Calculated properties

PET-OMat-S (machine-learned potential) run on PtNiAl in P3m1 finished: heat of formation = -0.45 eV per atom
RPBE run on Pb2ZrHfO6 in P4mm finished: calculated Eg = 2.28 eV
GGA-PBE run on NbTiCSi in #123, under 1.5 GPa finished: lattice constant a = 3.337 Å, cell parameter along the c axis = 4.878 Å, calculated density = 5.527 g/cc, ⟨dNN⟩ = 2.360 Å, min. Si–1NN distance = 2.360 Å, maximum first-shell bond length around silicon = 2.439 Å
PET-OMAD-S (machine-learned potential) run on WS3 in #191 finished: stiffness matrix element C44 = 16.71 GPa, Hill-averaged Poisson ratio = 0.286, vL (polycrystal) = 5.434 km/s, polycrystalline transverse sound velocity = 2.977 km/s, elastic Debye temperature θD = 329.4 K
PBE+U run on Na4Cu2CrO6 in #8 finished: lattice constant a = 11.45 Å, lattice parameter b = 8.487 Å, cell parameter along the c axis = 8.379 Å, β (conventional cell) = 108.7 deg
rev-vdW-DF2 run on MnNiP2S6 in #5, (001) in-plane biaxial strain of -2.4% finished: largest on-site spin moment = 4.005 μ_B, strain energy = 11.40 meV atom⁻¹, average in-plane stress (tensile positive) = -4.038 GPa
revPBE run on YNiO3 in #167 finished: heat of formation = -2.07 eV per atom
GGA-PBEsol run on B2 PdAl in #221 finished: vL (polycrystal) = 5.597 km/s, polycrystalline transverse sound velocity = 2.670 km/s, elastic Debye temperature θD = 369.7 K
GGA-PBEsol run on CaPbHf2O6 in P4/mmm finished: stiffness matrix element C33 = 371.3 GPa, stiffness matrix element C44 = 50.89 GPa, Hill-averaged Poisson ratio = 0.297, vL (polycrystal) = 5.832 km/s, polycrystalline transverse sound velocity = 3.131 km/s, elastic Debye temperature θD = 435.9 K
PET-OMat-S (machine-learned potential) run on Sc2NbVMg4Sb4 in #21 (remark: without LO-TO splitting) finished: top zone-centre optical mode = 316 cm-1
revPBE run on Li5NCl2 in #166, under 3 GPa finished: calculated minimum direct band gap = 2.506 eV
PBE+D3(BJ) run on WMoS3Se in #8, (100) in-plane biaxial strain of -1% (remark: doubtful) finished: conduction-band effective mass = 0.52 m₀
r²SCAN run on Ga4PAs3 in Amm2, -1.5% biaxial strain in the (001) plane finished: directionally averaged hole effective mass (harmonic mean) = 0.156 m₀, strain energy = 4.212 meV atom⁻¹, average in-plane stress (tensile positive) = -2.080 GPa
GGA-PBE run on Sr2InSbN4 in C2/m finished: directionally averaged hole effective mass (harmonic mean) = 0.750 m₀
GGA-PBEsol run on LaScO3 in #10 finished: bulk modulus = 125 GPa
GGA-PBEsol run on Si3Ge2Sn in #44, (001) in-plane biaxial strain of -1.2% finished: strain energy = 2.839 meV atom⁻¹, average in-plane stress (tensile positive) = -1.629 GPa
DFT-LDA run on rock-salt CrN (remark: not the ground state) finished: stiffness matrix element C11 = 615.3 GPa, stiffness matrix element C12 = 179.4 GPa, stiffness matrix element C44 = 69.66 GPa, Hill-averaged Poisson ratio = 0.345, vL (polycrystal) = 8.335 km/s, polycrystalline transverse sound velocity = 4.055 km/s [lab value: CrN (Fm-3m): C11 = 540 GPa (film, X-ray diffraction strain analysis of a polycrystalline coating), Poisson's ratio = 0.22 (film)]
revTPSS run on Hf2Au in #139, uniaxial [100] strain of -0.75% finished: mean atomic volume = 19.8 A^3/atom [lab value: unstrained Hf2Au (I4/mmm): volume = 20.19 Å³/atom (diffraction)]
GGA-PBEsol run on ZrTiSiGe in #25 finished: lattice constant a = 3.769 Å, lattice parameter b = 3.825 Å, cell parameter along the c axis = 4.577 Å, calculated density = 6.036 g/cc, ⟨dNN⟩ = 2.685 Å
PET-OMAD-S (machine-learned potential) run on WSSe in P-3m1, P-3m1 order with 10% unlike pairs (remark: doubtful: it includes the strain energy of another functional's geometry) finished: relative energy E_rel (reference: P3m1 ordering) = 0.038 meV atom⁻¹
PBE+D3(BJ) run on In2TeP in Imma, at 6 GPa finished: density of states within about 0.2 eV of the Fermi energy = 0.184 states/eV per atom
Stillinger-Weber (force field) run on CdZnS2 in #156 finished: mean atomic volume = 22.2 A^3/atom
GGA-PBEsol run on IrMoO5 in Amm2, +0.8% biaxial strain in the (001) plane (remark: doubtful) finished: strain energy = 2.659 meV atom⁻¹
GGA-PBEsol run on AgCrP2Se6, 2D form, in-plane uniaxial ε = +2.4%, ⊥ shortest lattice translation finished: ionization potential (IP) = 5.38 eV
GGA-PBE run on MoNiSi4 in #166, under 2.5 GPa finished: mean atomic volume = 14.4 A^3/atom
r2SCAN+D4 run on Se in #55 finished: density of states within about 0.2 eV of the Fermi energy = 0.453 states/eV per atom, Fermi-surface average of vF = 9.244 10⁵ m/s, total-energy difference E − E_P3221 = 152.4 meV atom⁻¹
GGA-PBEsol run on Ti2CO2 in I-4m2, at 12 GPa finished: lattice constant a = 3.221 Å, cell parameter along the c axis = 10.60 Å, calculated density = 4.221 g/cc, ⟨dNN⟩ = 1.858 Å, min. C–1NN distance = 2.001 Å, maximum first-shell bond length around carbon = 2.001 Å
LDA (VWN) run on MnFe2Co in #156 finished: calculated Eg = 0.00 eV
rVV10 run on PbSnBr4 in #129 finished: heat of formation = -0.99 eV per atom
r²SCAN run on SnSiO4 in #7, uniaxial [010] strain of +3% finished: conduction-band effective mass = 0.57 m₀
GGA-PBE run on Pd2Ni2AuIn5 in #6, (001) in-plane biaxial strain of -2% (remark: doubtful) finished: density of states within about 0.2 eV of the Fermi energy = 0.412 states/eV per atom
rev-vdW-DF2 run on SnGeO2 in #129, (001) in-plane biaxial strain of -1.5% finished: strain energy = 4.946 meV atom⁻¹, average in-plane stress (tensile positive) = -3.162 GPa